DFT results

According to DFT-r2SCAN, substitutional silver on the silicon site (site 1 of 2) in keatite (SiO$_{2}$) (1/12 substitution) has a theoretical largest gap near E$_{F}$ of 4.065 eV and a theoretical highest occupied to lowest unoccupied eigenvalue gap of 0.199 eV. In experiments on undoped SiO2 (amorphous, fused silica), the band gap is 8.9 eV.
According to r2SCAN+rVV10, a neutral technetium interstitial in monoclinic Cl3 K1 Tc1 (Cc) (40 atoms per supercell) has a theoretical largest gap near E$_{F}$ of 0.732 eV and a theoretical highest occupied to lowest unoccupied eigenvalue gap of 0.732 eV.
According to HISS+SOC, a neutral selenium vacancy (site 3 of 4) in monoclinic Cd5 Se4 Te2 Zn1 (Cm) (36 atoms per supercell) has a theoretical largest gap near E$_{F}$ of 1.917 eV and a theoretical highest occupied to lowest unoccupied eigenvalue gap of 1.917 eV.
According to DFT-PBEsol, substitutional zinc on the lithium site (site 1 of 2) in rhombohedral F6 In1 Li2 Na1 (R3) (1/8 substitution) has a theoretical largest gap near E$_{F}$ of 4.277 eV and a theoretical highest occupied to lowest unoccupied eigenvalue gap of 0.000 eV.
According to DFT-HSE06, substitutional barium on the calcium site in triclinic Ca1 Ge2 O5 (P$\bar{1}$) (1/4 substitution) has a theoretical largest gap near E$_{F}$ of 4.373 eV and a theoretical highest occupied to lowest unoccupied eigenvalue gap of 4.373 eV.
According to DFT-PBEsol, substitutional lutetium on the niobium site in B-Nb$_{2}$O$_{5}$ (1/8 substitution) has a theoretical largest gap near E$_{F}$ of 2.220 eV and a theoretical highest occupied to lowest unoccupied eigenvalue gap of 0.000 eV. In experiments on Nb2O5 (phase not stated), the band gap is 3.4 eV (n-type).
According to TASK, monoclinic Ca3 Hf4 O12 Sr1 (Pm) has a theoretical largest gap near E$_{F}$ of 5.841 eV and a theoretical highest occupied to lowest unoccupied eigenvalue gap of 5.841 eV.
At the DFT-HSE06 level, substitutional iridium on the niobium site in orthorhombic Ba1 Nb2 O6 (Pbam) (1/8 substitution) shows a theoretical largest gap near E$_{F}$ of 1.537 eV, a theoretical highest occupied to lowest unoccupied eigenvalue gap of 1.537 eV, a net spin magnetic moment per cell of 2 μB and a maximum site-projected spin moment of 0.978 μB. Experimentally, undoped Ba1 Nb2 O6 (C2221) has a band gap of 3.84 eV (powder, diffuse reflectance).
At the DFT-HSE06 level, a neutral iodine interstitial in rhombohedral Ag1 Ca2 I1 O6 (R3) (30 atoms per supercell) shows a theoretical largest gap near E$_{F}$ of 0.915 eV and a theoretical highest occupied to lowest unoccupied eigenvalue gap of 0.000 eV.
According to DFT (LDA), monoclinic Ba1 Cu4 Rb19 Sb8 (Cm) has a theoretical largest gap near E$_{F}$ of 0.452 eV and a theoretical highest occupied to lowest unoccupied eigenvalue gap of 0.000 eV.
According to DFT-HSE06, triclinic Ga2 S2 Te2 Zn1 (P1) has a theoretical largest gap near E$_{F}$ of 2.301 eV and a theoretical highest occupied to lowest unoccupied eigenvalue gap of 2.301 eV.
At the TASK level, monoclinic S3 Se1 Sn1 Zr1 (C2/m) shows a theoretical largest gap near E$_{F}$ of 0.746 eV and a theoretical highest occupied to lowest unoccupied eigenvalue gap of 0.746 eV.
According to MS1, substitutional yttrium on the vanadium site in alpha-V$_{2}$O$_{5}$ (Pmmn) (1/8 substitution) has a theoretical largest gap near E$_{F}$ of 0.834 eV and a theoretical highest occupied to lowest unoccupied eigenvalue gap of 0.834 eV. Experimentally, undoped V2O5 (Pmmn) has a band gap of 2.2 eV.
According to DFT-HSE06, cubic Br1 I3 Na4 (Pm$\bar{3}$m) has a theoretical largest gap near E$_{F}$ of 4.798 eV and a theoretical highest occupied to lowest unoccupied eigenvalue gap of 4.798 eV.
According to rev-vdW-DF2, trigonal Mo2 S1 Se2 Te1 (P3m1) has a theoretical largest gap near E$_{F}$ of 0.573 eV and a theoretical highest occupied to lowest unoccupied eigenvalue gap of 0.573 eV.
According to DFT-HSE06, a neutral calcium-on-strontium antisite defect (site 1 of 2) in monoclinic Ba1 Ca1 Se4 Sr2 (P2/m) (32 atoms per supercell) has a theoretical largest gap near E$_{F}$ of 2.959 eV and a theoretical highest occupied to lowest unoccupied eigenvalue gap of 2.959 eV.
At the DFT-HSE06 level, monoclinic As1 Cl2 Hg2 (C2/m) shows a theoretical largest gap near E$_{F}$ of 2.212 eV and a theoretical highest occupied to lowest unoccupied eigenvalue gap of 2.212 eV.
At the DFT-HSE06 level, substitutional tin on the boron site in β-KBH$_{4}$ (1/8 substitution) shows a theoretical largest gap near E$_{F}$ of 3.225 eV, a theoretical highest occupied to lowest unoccupied eigenvalue gap of 1.047 eV, a net spin magnetic moment per cell of 1 μB and a maximum site-projected spin moment of 0.242 μB.
At the DFT-HSE06 level, substitutional iridium on the silicon site in orthorhombic C1 N4 Si2 (Aea2) (Ir doping level: 25%) shows a theoretical largest gap near E$_{F}$ of 2.007 eV, a theoretical highest occupied to lowest unoccupied eigenvalue gap of 1.248 eV, a net spin magnetic moment per cell of 1 μB and a maximum site-projected spin moment of 0.432 μB.
According to DSH, SrMgC2O6 (R-3) has a theoretical largest gap near E$_{F}$ of 10.02 eV and a theoretical highest occupied to lowest unoccupied eigenvalue gap of 10.02 eV.
At the PBEsol0 level, substitutional selenium on the sulfur site (next to 2 La, 3 Tl and 1 Y) in monoclinic La1 S4 Tl2 Y1 (P2/m) (1/16 substitution) shows a theoretical largest gap near E$_{F}$ of 2.748 eV and a theoretical highest occupied to lowest unoccupied eigenvalue gap of 2.748 eV.
At the DFT-HSE06 level, Chevrel-phase Mo$_{3}$Te$_{4}$ shows a theoretical largest gap near E$_{F}$ of 0.962 eV. In experiments on Mo3Te4 (R-3), the band gap is 0 eV (hR15, a metal, no gap).
At the r2SCAN0 level, a neutral oxygen vacancy (site 1 of 4) in monoclinic Cu1 H1 O5 S1 Tl1 (P2$_{1}$/m) (36 atoms per supercell) (remark: doubtful: the run may have ended in a false, metastable or unconverged electronic or spin state) shows a theoretical largest gap near E$_{F}$ of 2.733 eV and a theoretical highest occupied to lowest unoccupied eigenvalue gap of 2.733 eV.
According to DFT-r2SCAN, a neutral fluorine interstitial defect in rhombohedral Cr3 Ga1 Hf1 Se8 (R3m) (26 atoms per supercell) (remark: doubtful: the moment doesn't fit the electron count, so bands are partly filled on this k-mesh) has a theoretical largest gap near E$_{F}$ of 0.318 eV and a theoretical highest occupied to lowest unoccupied eigenvalue gap of 0.000 eV.
At the DFT-HSE06 level, scheelite-type SrMoO4 (I41/a) shows a theoretical largest gap near E$_{F}$ of 5.213 eV and a theoretical highest occupied to lowest unoccupied eigenvalue gap of 5.213 eV.
At the DFT-r2SCAN level, substitutional bromine on the selenium site (site 2 of 3) in a sheet of Hf2 Pt1 Se3 Te3 (1/9 substitution) shows a theoretical largest gap near E$_{F}$ of 0.530 eV and a theoretical highest occupied to lowest unoccupied eigenvalue gap of 0.000 eV.
According to DSH, monoclinic Cl4 Li1 Tl1 (C2/m) has a theoretical largest gap near E$_{F}$ of 4.824 eV and a theoretical highest occupied to lowest unoccupied eigenvalue gap of 4.824 eV.
At the DFT-HSE06 level, a neutral Te vacancy in K2Cd2STe2 (C2/m) (28-atom cell) shows a theoretical largest gap near E$_{F}$ of 1.258 eV and a theoretical highest occupied to lowest unoccupied eigenvalue gap of 1.258 eV.
At the PBE0-1/3 level, S substituting for O (next to 2 Ni and 1 Te) in NiTeO4 (P21/c) (1 in 24) shows a theoretical largest gap near E$_{F}$ of 3.418 eV, a theoretical highest occupied to lowest unoccupied eigenvalue gap of 3.418 eV, a net spin magnetic moment per cell of 0.000 μB and a maximum site-projected spin moment of 1.796 μB.
According to DFT-r2SCAN, Y3In3Ga2N8 (Pm) has a theoretical largest gap near E$_{F}$ of 1.071 eV and a theoretical highest occupied to lowest unoccupied eigenvalue gap of 1.071 eV.
At the DFT-HSE06 level, substitutional iridium on the niobium site in orthorhombic K1 Nb1 O3 (Amm2) (1/6 substitution) (remark: doubtful) shows a theoretical largest gap near E$_{F}$ of 1.381 eV.
According to BEEF-vdW, rhombohedral Ag1 Sc1 Se2 (R3m) has a theoretical largest gap near E$_{F}$ of 0.925 eV and a theoretical highest occupied to lowest unoccupied eigenvalue gap of 0.925 eV.